Benchmark for Fe3GeTe2 (P63/mmc)

Lattice constant a: lab: 3.991 Å (layered hexagonal) | calculated: r2SCAN+D3(BJ) 4.034 Å; rVV10 4.069 Å
Lattice constant c: lab: 16.336 Å (single crystal, 295 K, single-crystal X-ray diffraction); 16.343 Å (hexagonal) | calculated: rVV10 16.64 Å; r2SCAN+D3(BJ) 16.54 Å
Net moment: lab: 0.7391 μB (saturation moment per atom, 2 K, vibrating-sample magnetometry) | calculated: HSE06 hybrid DFT 1.34 μB/atom; HSE06+D3(BJ) 1.326 μB/atom; rVV10+SOC 1.044 μB/atom; DFT-LDA 0.989 μB/atom; DFT (PBE) 1.053 μB/atom; rVV10 1.048 μB/atom; r2SCAN+rVV10 1.158 μB/atom; OFR2 1.122 μB/atom; optB88-vdW 1.046 μB/atom; TM 1.084 μB/atom; r2SCAN+D3(BJ) 1.174 μB/atom